Simulation summary

- intermetallic Mg2In7 (P-31m, No. 162): r2SCAN cell volume per atom 25.0 A^3/atom
- intermetallic Y3ZnSn2 (Pnma, No. 62): r2SCAN cell volume per atom 26.4 A^3/atom
- TaHTeSe (R3m, No. 160): r2SCAN+rVV10 cell volume per atom 18.8 A^3/atom
- moganite-type AlPO4 (P2/c): r2SCAN cell volume per atom 12.9 A^3/atom; vs measured: volume = 12.82 Å³/atom (300 K, diffraction)
- La6IrS5 (lanthanum iridium sulfide) (C2/m, No. 12): r2SCAN+rVV10 cell volume per atom 25.7 A^3/atom
- Ni3GeP (Cm, No. 8): r2SCAN cell volume per atom 12.1 A^3/atom
- intermetallic Co3Ni4Pt4 (Immm, No. 71): r2SCAN cell volume per atom 12.6 A^3/atom
- Ta3Al2N (P4132): r2SCAN cell volume per atom 14.3 A^3/atom
- Sc3RhSi3 (C2/m): r2SCAN cell volume per atom 17.3 A^3/atom
- LiEu4Ti3O12 (lithium europium titanium oxide) (P-1, No. 2): r2SCAN cell volume per atom 11.6 A^3/atom
- HfTiRh2 (P4/mmm): r2SCAN cell volume per atom 15.9 A^3/atom
- WCs3Cl2F6 (C2/m, No. 12): r2SCAN+U cell volume per atom 29.8 A^3/atom
- intermetallic Ba3Pt2Zn (Pnma, No. 62): r2SCAN cell volume per atom 31.5 A^3/atom
- intermetallic Ca2ZnSn2 (C2/m, No. 12): r2SCAN cell volume per atom 26.4 A^3/atom
- Ag2PbPuCl8 (silver lead plutonium chloride) (P-1, No. 2): r2SCAN+U cell volume per atom 28.4 A^3/atom
- intermetallic Sc3MgAu2 (Pmc21, No. 26): r2SCAN cell volume per atom 20.8 A^3/atom
- Na3MnPu2Se6 (sodium manganese plutonium selenide) (C2/m, No. 12): r2SCAN+rVV10 cell volume per atom 24.7 A^3/atom
- MgSe (Pm-3n): r2SCAN+rVV10 cell volume per atom 32.2 A^3/atom
- intermetallic TaNb2W (P4/mmm, No. 123): r2SCAN cell volume per atom 17.4 A^3/atom
- Ca2HfTaP4 (calcium hafnium tantalum phosphide) (P2/m, No. 10): r2SCAN cell volume per atom 20.0 A^3/atom
- intermetallic Ti4Ni3Pt2 (C2/m, No. 12): r2SCAN cell volume per atom 13.9 A^3/atom
- SrSiTeO6 (P-31c, No. 163): r2SCAN cell volume per atom 12.8 A^3/atom
- Sr2BiPtO6 (C2/m): r2SCAN cell volume per atom 14.9 A^3/atom
- Sc2RuAl4Ge2 (I4/mmm): r2SCAN cell volume per atom 17.7 A^3/atom